Compound & Symmetry & System & Method & Remark & Result & experimental value \\
\hline
Cu4S3O & I-42m & - & DFT (r2SCAN) & - & a-axis length 4.641 angstrom; c-axis lattice parameter 11.70 angstrom; ρ_calc 4.830 g/cm³; nearest-neighbor distance averaged over all atoms 2.101 angstrom; minimum distance from Cu to its nearest neighbors 2.018 angstrom; first-shell Cu bond distance (max.) 2.318 angstrom & - \\
ZrSi2-type hafnium disilicide & - & under biaxial strain of +0.5% in the (010) plane & DFT (r2SCAN) & - & a-axis length 3.674 angstrom; lattice parameter b 14.53 angstrom; c-axis lattice parameter 3.660 angstrom; ρ_calc 7.979 g/cm³; nearest-neighbor distance averaged over all atoms 2.564 angstrom; minimum distance from Hf to its nearest neighbors 2.701 angstrom & HfSi2 (Cmcm): a = 3.677, b = 14.55, c = 3.649 Å (X-ray diffraction, on the paper's own axes); unstrained HfSi2 (C49, Cmcm): density 8030 kg/m³, or 8.03 g/cm³ \\
CrB-type VB & Cmcm & -2.4% uniaxial strain along [010] & DFT (r2SCAN) & - & a-axis length 3.047 angstrom; lattice parameter b 7.813 angstrom; c-axis lattice parameter 2.962 angstrom; ρ_calc 5.817 g/cm³; nearest-neighbor distance averaged over all atoms 2.003 angstrom; minimum distance from V to its nearest neighbors 2.223 angstrom & VB (Cmcm): a = 3.06, b = 8.048, c = 2.972 Å (on the paper's own axes); unstrained VB (Cmcm): density 5.6 g/cm³ \\
FeNi4 & Immm & under biaxial strain of -1.5% in the (100) plane & DFT (r2SCAN) & - & a-axis length 2.507 angstrom; lattice parameter b 3.448 angstrom; c-axis lattice parameter 12.24 angstrom; ρ_calc 9.119 g/cm³; nearest-neighbor distance averaged over all atoms 2.427 angstrom; minimum distance from Ni to its nearest neighbors 2.417 angstrom & unstrained Fe0.2Ni0.8 (alloy, fcc, Fm-3m): density 8.65 g/cm³ (298 K) \\
Mg2Er & I41/amd & - & DFT (PBEsol) & - & a-axis length 6.045 angstrom; c-axis lattice parameter 8.547 angstrom; ρ_calc 4.591 g/cm³; nearest-neighbor distance averaged over all atoms 3.196 angstrom; average distance between Er and its 16 nearest neighbours 3.583 angstrom & - \\
ordered Si0.5Ge0.5 & Cm & - & DFT (r2SCAN) & - & a-axis length 13.01 angstrom; lattice parameter b 3.924 angstrom; c-axis lattice parameter 5.550 angstrom; ρ_calc 3.914 g/cm³; nearest-neighbor distance averaged over all atoms 2.381 angstrom; interaxial angle β in the conventional cell 115.2 degrees & - \\
wurtzite aluminum arsenide & - & -2.4% [0001] uniaxial strain & DFT (r2SCAN) & - & a-axis length 4.023 angstrom; c-axis lattice parameter 6.429 angstrom; ρ_calc 3.756 g/cm³; nearest-neighbor distance averaged over all atoms 2.435 angstrom; minimum distance from As to its nearest neighbors 2.435 angstrom; first-shell As bond distance (max.) 2.450 angstrom & unstrained AlAs (zincblende, F-43m): density 3.76 g/cm³ (calculated from lattice parameter) \\
Zn3S2Te & I-4m2 & +2.4% biaxial strain in the (001) plane & hybrid DFT (HSE06) & - & a-axis length 4.114 angstrom; c-axis lattice parameter 16.39 angstrom; ρ_calc 4.641 g/cm³; nearest-neighbor distance averaged over all atoms 2.438 angstrom; minimum distance from Te to its nearest neighbors 2.614 angstrom; first-shell Te bond distance (max.) 2.614 angstrom & - \\
SnGe5 & Cm & - & DFT (r2SCAN) & - & a-axis length 7.143 angstrom; lattice parameter b 4.128 angstrom; c-axis lattice parameter 10.11 angstrom; ρ_calc 5.365 g/cm³; nearest-neighbor distance averaged over all atoms 2.486 angstrom; average distance between Sn and its 4 nearest neighbours 2.596 angstrom & - \\
BaSi2 & P6/mmm & +1% uniaxial strain along [11-20] & DFT (r2SCAN) & - & a-axis length 4.105 angstrom; c-axis lattice parameter 5.112 angstrom; ρ_calc 4.269 g/cm³; nearest-neighbor distance averaged over all atoms 2.744 angstrom; minimum distance from Si to its nearest neighbors 2.380 angstrom; first-shell Si bond distance (max.) 2.381 angstrom & unstrained BaSi2 (P6/mmm): a = 4.39, c = 4.83 Å (diffraction); unstrained BaSi2 (orthorhombic BaSi2 type, Pnma): density 3.68 g/cm³ \\
RbAsF4 & C2 & - & DFT (PBEsol) & doubtful & a-axis length 8.007 angstrom & - \\
GdGa3O6 & R3 & - & DFT (PBEsol) & - & a-axis length 5.213 angstrom; c-axis lattice parameter 13.68 angstrom; ρ_calc 7.157 g/cm³; nearest-neighbor distance averaged over all atoms 1.971 angstrom; minimum distance from O to its nearest neighbors 1.923 angstrom; first-shell O bond distance (max.) 2.197 angstrom & - \\
InAl4P4As & R3m & +2% uniaxial strain along [1-100] & DFT (r2SCAN) & - & a-axis length 4.013 angstrom; c-axis lattice parameter 48.40 angstrom; ρ_calc 3.152 g/cm³; nearest-neighbor distance averaged over all atoms 2.397 angstrom; minimum distance from In to its nearest neighbors 2.496 angstrom; first-shell In bond distance (max.) 2.556 angstrom & - \\
wurtzite zinc telluride & - & - & DFT (r2SCAN) & - & a-axis length 4.313 angstrom; c-axis lattice parameter 7.096 angstrom; ρ_calc 5.606 g/cm³; nearest-neighbor distance averaged over all atoms 2.647 angstrom; minimum distance from Zn to its nearest neighbors 2.647 angstrom; first-shell Zn bond distance (max.) 2.651 angstrom & a = 4.31, c = 7.09 Å (hexagonal high-temperature form, high-temperature form, above 430 C); ZnTe (zincblende, F-43m): density 5.65 g/cm³ (300 K) \\
ScGaAl2N4 & P3m1 & at 6 GPa & DFT (r2SCAN) & - & a-axis length 3.185 angstrom; c-axis lattice parameter 10.29 angstrom; ρ_calc 4.127 g/cm³; nearest-neighbor distance averaged over all atoms 1.912 angstrom; minimum distance from N to its nearest neighbors 1.877 angstrom; first-shell N bond distance (max.) 2.135 angstrom & - \\
ordered AlAs0.8Sb0.2 & I-4m2 & - & DFT (r2SCAN) & - & a-axis length 4.088 angstrom; c-axis lattice parameter 28.85 angstrom; ρ_calc 3.832 g/cm³; nearest-neighbor distance averaged over all atoms 2.489 angstrom; minimum distance from Al to its nearest neighbors 2.473 angstrom; first-shell Al bond distance (max.) 2.617 angstrom & - \\